Computed values

compound  space group  system  method  volume [Å³/atom]  observed
ordered W$_{0.25}$Mo$_{0.75}$S$_2$  #187  (0001)-plane biaxial strain: +0.5%  PBE+D3(BJ)  17.4  -
AlB$_3$N$_4$  #25  P = 0.5 GPa  GFN1-xTB (tight binding)  11.0  -
simple cubic elemental bismuth  -  -  PET-OMAD-S (machine-learned potential)  33.3  Bi (R-3m): volume 35.38 Å³/atom (diffraction)
Si$_2$SeCTe$_5$  #156  -  rev-vdW-DF2  24.6  -
C40 tantalum digermanide  -  (10$\bar{1}$0)-plane biaxial strain: -4.5%  PET-MAD-S 1.6 (machine-learned potential)  14.9  unstrained TaGe2 (P6222): volume 15.79 Å³/atom (diffraction)
L10 FeNi  P4/mmm  -  SevenNet-l3i5 (machine-learned potential)  11.3  volume 11.49 Å³/atom (diffraction)
pyrochlore Y$_2$Mn$_2$O$_7$  -  moments aligned ferromagnetically  DFT-PBEsol  10.9  Y2Mn2O7 (Fd-3m): volume 11.03 Å³/atom (diffraction)
PtAu  #123  (110)-plane biaxial strain: -0.5%  r²SCAN+rVV10  16.2  -
manganese monotelluride  #63  -  DFT-PBEsol  21.2  MnTe (P63/mmc): volume 25.08 Å³/atom (diffraction)
Pb$_3$ZrTi$_2$O$_9$  #123  -  MACE-MPA-0 (machine-learned potential)  13.4  -
Ga$_2$B$_4$N$_3$P$_3$  #156  -  rev-vdW-DF2  12.1  -
TiCu  #194  -  DFT-PBE  16.5  TiCu (P4/mmm): volume 14.08 Å³/atom (diffraction)